Computed values

4Hb-tantalum disulfide [P6₃/mmc], Gd(Ta) (site 1 of 2), 1 in every 12 substituted | rVV10 | density of states within about 0.4 eV of the Fermi energy: 0.534 states/eV per atom | DOS spin polarization near E_F: -0.54 % | net μ_spin per cell: 7.201 μ_B | largest local spin magnetic moment μ_spin: 6.910 μ_B
Sc2Ir5B4 [Fmmm] | rMS-RPBEl | density of states within about 0.4 eV of the Fermi energy: 0.286 states/eV per atom
Ta₂WMo [F4̄3m], neutral V(Mo), 32-atom supercell | DFT-HSE06 | density of states within about 0.4 eV of the Fermi energy: 0.681 states/eV per atom
RhPtPdSn [Pmmm], neutral Pt-on-Sn antisite, 32-atom cell | r2SCAN+SOC | density of states within about 0.4 eV of the Fermi energy: 0.877 states/eV per atom
TaV₂Mn₃ [P4/mmm], neutral Bᵢ, 24-atom supercell | AM05 | density of states within about 0.4 eV of the Fermi energy: 0.628 states/eV per atom
YFe₂GeP [I4mm] | DFT (LDA) | density of states within about 0.4 eV of the Fermi energy: 0.670 states/eV per atom
1T-VS2 [P-3m1], F substituting for S, 5.56% F | DFT (LDA) (remark: doubtful: the cells may differ in a second way, such as a distortion that only some of them made, so their differences needn't come from the stated change) | density of states within about 0.4 eV of the Fermi energy: 0.593 states/eV per atom | DOS spin polarization near E_F: -1.64 % | net μ_spin per cell: 6.6 μ_B | largest local spin magnetic moment μ_spin: 0.925 μ_B
BeCu₂SiSe₄ [Amm2] | DFT (LDA) | density of states within about 0.4 eV of the Fermi energy: 0.193 states/eV per atom
Ba2Pd4ZnIn3 [C222], neutral Ba vacancy, 30-atom cell | BEEF-vdW | density of states within about 0.4 eV of the Fermi energy: 0.493 states/eV per atom
ZrMoS₂Te₂ [P3m1] | DFT (LDA) | density of states within about 0.4 eV of the Fermi energy: 0.455 states/eV per atom
YNi4Sb2 [P42/mnm] | DFT-HSE06 | density of states within about 0.4 eV of the Fermi energy: 0.495 states/eV per atom
MgTiCu₄In₂ [P4/mmm] | HSE12s | density of states within about 0.4 eV of the Fermi energy: 0.294 states/eV per atom
WMo₂C₃ [P6̄2m] | SCAN+rVV10 | density of states within about 0.4 eV of the Fermi energy: 0.195 states/eV per atom
IrCoZn6 [Pmm2], neutral Zn vacancy (site 2 of 4), 32-atom cell | HISS | density of states within about 0.4 eV of the Fermi energy: 0.294 states/eV per atom
Mg3Ga [Pmmn] | DFT (LDA) (remark: doubtful) | density of states within about 0.4 eV of the Fermi energy: 0.381 states/eV per atom
Ti8Al2C3N3 [P3m1], O substituting for N (site 2 of 3), 11.1% O | DFT-HSE06 | density of states within about 0.4 eV of the Fermi energy: 0.309 states/eV per atom
Hf3FePt12 [P4/mmm] | DFT-PBEsol | density of states within about 0.4 eV of the Fermi energy: 0.504 states/eV per atom | DOS spin polarization near E_F: -29.24 % | largest local spin magnetic moment μ_spin: 3.472 μ_B
TaMnIr₂ [P4/mmm], Pb(Ta), 1 in every 8 substituted | DFT-PBEsol | density of states within about 0.4 eV of the Fermi energy: 0.749 states/eV per atom | DOS spin polarization near E_F: -28.63 % | net μ_spin per cell: 16.19 μ_B | largest local spin magnetic moment μ_spin: 2.380 μ_B
orthorhombic yttrium nickelate perovskite | DFT-r2SCAN | density of states within about 0.4 eV of the Fermi energy: 0.127 states/eV per atom | DOS spin polarization near E_F: 98.81 % | largest local spin magnetic moment μ_spin: 0.966 μ_B; vs expt.: YNiO3 (monoclinic distorted perovskite, insulating state, P21/c): ordered moment 1.4 μB (powder, for Ni)
Zr₄IrGa [I422] | LAK | density of states within about 0.4 eV of the Fermi energy: 0.935 states/eV per atom
ditantalum silicide (Ta₂Si) [Pnma], Co(Ta) (10-fold site), 1 in every 16 substituted | BLYP | density of states within about 0.4 eV of the Fermi energy: 0.503 states/eV per atom | DOS spin polarization near E_F: -7.99 % | net μ_spin per cell: 1.124 μ_B | largest local spin magnetic moment μ_spin: 0.809 μ_B
Zr4InN [P2/m] | r2SCAN+rVV10 (remark: doubtful: the average over energy may be far from the value at the Fermi level itself, and can even change the other way) | density of states within about 0.4 eV of the Fermi energy: 0.669 states/eV per atom
YScSb₂ [P3̄m1], neutral V(Y), 36-atom supercell | DFT-HSE06 | density of states within about 0.4 eV of the Fermi energy: 0.192 states/eV per atom
YScPt₄Al₂ [P6̄m2], neutral V(Al), 32-atom supercell | SG4 | density of states within about 0.4 eV of the Fermi energy: 0.493 states/eV per atom
La₂Cu₃Ga₆ [P31m], neutral Cu(Ga) (3-fold site), 33-atom supercell | SOGGA | density of states within about 0.4 eV of the Fermi energy: 0.536 states/eV per atom
TaMoN [P4/nmm] | TASK | density of states within about 0.4 eV of the Fermi energy: 0.245 states/eV per atom
Zr₅Ru [C2/m], Ti(Zr) (13-fold site), 1 in every 30 substituted | rev-vdW-DF2 | density of states within about 0.4 eV of the Fermi energy: 1.169 states/eV per atom
WNi12Zn3 [P4/mmm], Co substituting for Ni (site 4 of 5), 8.33% Co | AM05 | density of states within about 0.4 eV of the Fermi energy: 1.097 states/eV per atom | DOS spin polarization near E_F: -33.49 % | net μ_spin per cell: 3.309 μ_B | largest local spin magnetic moment μ_spin: 0.565 μ_B
TiPtAuCu [I4̄m2] | DFT-HSE06 | density of states within about 0.4 eV of the Fermi energy: 0.431 states/eV per atom
Rh₃Zn [I4/mmm], In(Zn), 1 in every 8 substituted | r2SCAN+SOC | density of states within about 0.4 eV of the Fermi energy: 0.823 states/eV per atom
Hf₃Ta₂Ga₃ [P6₃/mcm] | DFT-r2SCAN | density of states within about 0.4 eV of the Fermi energy: 0.493 states/eV per atom
AgCu₄In [F4̄3m], neutral V(Ag), 24-atom supercell | DFT-HSE06 | density of states within about 0.4 eV of the Fermi energy: 0.287 states/eV per atom